Q: What does r2SCAN give for ordered Cd0.2Zn0.8O in No. 119?
A: The V/N is 12.7 Å^3/atom.

Q: What does r²SCAN+rVV10 give for wurtzite gallium arsenide?
A: The V/N is 22.5 Å^3/atom.
In the lab, GaAs (F-43m) shows a volume of 22.59 Å³/atom (diffraction).

Q: What does PBE+D3(BJ) give for RuS8Ta4 in No. 164 (under biaxial strain of +3% in the (0001) plane)?
A: The V/N is 18.1 Å^3/atom.

Task: estimate the PBEsol result for Ag2SnTe4Zn in No. 39.
Answer: V/N 31.4 Å^3/atom

Q: What does PBEsol give for layered perovskite potassium tetrafluoromanganate(II) (under biaxial strain of +0.5% in the (001) plane)?
A: The V/N is 16.3 Å^3/atom.

Task: estimate the r2SCAN result for Hf3O8Sn in No. 10.
Answer: V/N 12.3 Å^3/atom

Q: What does GFN1-xTB (tight binding) give for AlGa6InN8 in No. 111 (under biaxial strain of -1% in the (001) plane)?
A: The V/N is 13.2 Å^3/atom.

Task: estimate the PBE result for BRbSe3 in No. 14.
Answer: V/N 29.2 Å^3/atom
Experiment gives BRbSe3 (P21/c) a volume of 26.77 Å³/atom (diffraction).

Task: estimate the PBEsol result for C5Ge6Si in No. 8.
Answer: V/N 13.2 Å^3/atom

Q: What does SevenNet-l3i5 (machine-learned potential) give for LiNa2S3 in No. 38?
A: The V/N is 21.2 Å^3/atom.

Q: What does MACE-MPA-0 (machine-learned potential) give for HfTe8W in No. 89?
A: The V/N is 30.1 Å^3/atom.

Task: estimate the PET-MAD-S 1.6 (machine-learned potential) result for ScTaInC in P-6m2 (P-6m2 order with 33% unlike pairs).
Answer: V/N 16.6 Å^3/atom

Task: estimate the PBEsol result for Pt6Au5Zn in P-6m2.
Answer: V/N 15.7 Å^3/atom

Q: What does LDA give for α-KHF2 in I4/mcm (-1.5% uniaxial strain along [110])?
A: The V/N is 12.1 Å^3/atom.
Measurements on unstrained KHF2 (I4/mcm) find a volume of 13.68 Å³/atom (diffraction).

Task: estimate the PBEsol result for rutile niobium dioxide.
Answer: V/N 11.6 Å^3/atom
As measured, NbO2 (I41/a) has a volume of 11.68 Å³/atom (diffraction).

Q: What does MACE-MPA-0+D3(BJ) (machine-learned potential) give for PtS2 in P-3m1 (+3% uniaxial strain along [1-100]) (remark: doubtful: it relaxed to a cell whose proportions differ from the given one's by over 8%)?
A: The V/N is 18.3 Å^3/atom.
In the lab, unstrained PtS2 (P-3m1) shows a volume of 18.26 Å³/atom (diffraction).

Task: estimate the PET-MAD-S 1.6 (machine-learned potential) result for sylvanite AgAuTe4 (under biaxial strain of -4.5% in the (100) plane).
Answer: V/N 27.6 Å^3/atom
In experiments on unstrained AgAuTe4 (P2/c), the volume is 27.81 Å³/atom (diffraction).

Q: What does LDA give for Mg3SeTe2 in No. 44 (+3% strain applied along the [100] axis)?
A: The V/N is 30.7 Å^3/atom.

Task: estimate the PBEsol result for ordered Sc0.5In0.5N in No. 6 (-3% strain applied along the [100] axis).
Answer: V/N 11.7 Å^3/atom

Task: estimate the RPBE result for γ-Si3N4 in Fd-3m (at 3 GPa).
Answer: V/N 8.5 Å^3/atom
Experimentally, Si3N4 (P63/m) at ambient pressure has a volume of 10.40 Å³/atom (295 K, diffraction).

Q: What does rev-vdW-DF2 give for ordered Ge0.2Si0.8C in No. 160 (at p = 1 GPa)?
A: The V/N is 11.6 Å^3/atom.

Task: estimate the PBE result for cubic perovskite lead metastannate in No. 221.
Answer: V/N 14.0 Å^3/atom
As measured, PbSnO3 (Fd-3m) has a volume of 15.39 Å³/atom (diffraction).

Q: What does LDA give for ordered Si0.5Sn0.5 in No. 6?
A: The V/N is 25.7 Å^3/atom.

Q: What does PBE+D3(BJ) give for ZrS2 (zirconium disulfide) in No. 164 (under biaxial strain of -0.75% in the (0001) plane)?
A: The V/N is 21.5 Å^3/atom.